Simulation summary

| Crystal | Space group | System | measured | Functional | Remark | Result |
|---|---|---|---|---|---|---|
| Ba<sub>2</sub>GeS<sub>3</sub> | C2/c | - | - | SOGGA | - | computed smallest direct gap 2.189 eV |
| PdAg3 | P63/mmc | - | - | DFT (r2SCAN) | - | E<sub>f</sub> -0.06 eV per atom |
| GaAl6NAs6 | Cm | -2.4% uniaxial strain along [100] | - | hybrid DFT (HSE06) | - | computed smallest direct gap 1.218 eV |
| FePd3Pt5 | Imm2 | spins alternating (001) planes | - | DFT (r2SCAN) | - | volume 14.9 Å³/atom |
| Au<sub>2</sub>ZnIn<sub>3</sub> | Pn-3m | - | - | MACE-MPA-0 (machine-learned potential) | - | softest optical mode frequency at q = 0 (negative if unstable) 34.66 cm⁻¹ |
| Al2B4As3PSb2 | Cm | -3% uniaxial strain along [010] | - | DFT (r2SCAN) | - | electron effective mass 0.30 mₑ |
| antifluorite dimagnesium carbide | - | uniaxial strain ε = +2% along [111] | - | M06-HF | - | computed smallest direct gap 6.055 eV |
| tin(II) bromide (SnBr<sub>2</sub>) | Pnma | uniaxial strain ε = -3% along [001] | unstrained SnBr2 (Pnma): band gap = 3.5 eV (single crystal, 300 K, optical absorption) | evGW@r2SCAN | - | computed smallest direct gap 3.865 eV |
| C10H16N2O8Pd | P1 | at 0.5 GPa | C10H16N2O8Pd (P1) at ambient pressure: volume = 8.65 Å³/atom (200 K, diffraction) | r2SCAN+rVV10 | doubtful: the cell isn't fully relaxed | volume 8.1 Å³/atom |
| NbMoRu<sub>2</sub>Co<sub>2</sub> | Cm | -0.5% biaxial strain parallel to (001) | - | SevenNet-l3i5 (machine-learned potential) | - | volume 13.7 Å³/atom |
| KBiHf<sub>2</sub>O<sub>6</sub> | Amm2 | - | - | r2SCAN+rVV10 | doubtful | electron effective mass 1.14 mₑ |
| Ir7Pb | Fm-3m | - | - | DFT (r2SCAN) | - | polycrystalline longitudinal sound velocity 5.040 km s⁻¹; transverse sound velocity v<sub>t</sub> of the polycrystalline aggregate 2.822 km s⁻¹; elastic-constant Debye temperature T<sub>D</sub> 377.6 K |
| HfWCSi | R3m | under 20 GPa | - | DFT (LDA) | doubtful: the average over energy may be far from the value at the Fermi level itself, and can even change the other way | average DOS within approximately ±0.2 eV of the Fermi level 0.327 states/eV per atom |
| Ag<sub>5</sub>SbO<sub>4</sub>Te | P4/nmm | - | - | DFT-PBEsol | - | average DOS within approximately ±0.4 eV of the Fermi level 0.090 states/eV per atom |
| CaGa<sub>2</sub>AsPO<sub>7</sub> | R3 | - | - | DFT (r2SCAN) | - | E<sub>f</sub> -2.11 eV per atom |
| C<sub>9</sub>H<sub>5</sub>N | P-1 | under 1.5 GPa | - | optB88-vdW | - | computed bandgap 2.77 eV |
| SrCaPt<sub>6</sub>In<sub>4</sub> | P6/mmm | - | - | PBEsol+SOC | doubtful: it includes the strain energy of another functional's geometry | E<sub>f</sub> -0.59 eV per atom |
| Zn<sub>3</sub>SnSeTe<sub>3</sub> | R3m | - | - | MACE-MPA-0 (machine-learned potential) | - | volume 24.8 Å³/atom |
| Cd<sub>4</sub>AtI<sub>7</sub> | Cm | - | - | rVV10 | - | E<sub>f</sub> -0.88 eV per atom |
| Mg<sub>5</sub>VO<sub>6</sub> | C2/m | - | - | DFT (r2SCAN) | - | volume 9.4 Å³/atom |
| FePdAs | P4/nmm | lattice fixed to that of FePdP | - | rVV10 | - | average DOS within approximately ±0.2 eV of the Fermi level 0.983 states/eV per atom; spin polarization around the Fermi energy -78.30 %; largest atomic spin magnetic moment 0.958 μ_B |
| WAl<sub>8</sub> | I4/mmm | -1% biaxial strain parallel to (001) | - | r2SCAN+rVV10 | - | average DOS within approximately ±0.2 eV of the Fermi level 0.465 states/eV per atom; strain energy 1.966 meV atom⁻¹; mean biaxial stress (tension positive) -2.004 GPa |
| C<sub>18</sub>H<sub>12</sub>N<sub>4</sub> | P-1 | - | - | r2SCAN+rVV10 | - | computed smallest direct gap 1.620 eV |
| Cd<sub>2</sub>Al<sub>3</sub> | P-3m1 | - | - | r2SCAN+D3(BJ)+SOC | - | E<sub>f</sub> 0.36 eV per atom |